Computed values

We ran PBEsol on TiPtSn (P63/mmc) and found that its volume is 17.2 Å³/atom. Measurements on TiPtSn (F-43m) find a volume of 19.48 Å³/atom (diffraction).
When tetragonal ordered In₀.₂₅Ga₀.₅Al₀.₂₅As (I-4, tetragonal) is calculated with r2SCAN, the volume is 24.1 Å³/atom.
We ran r2SCAN on RhPt2Cu4Ni (I4/mmm) (-0.5% biaxial strain in the (001) plane) and found that its volume is 12.7 Å³/atom.
When tetragonal Sc₃Zn₄ (I4/mmm, tetragonal) is calculated with r2SCAN, the volume is 17.9 Å³/atom.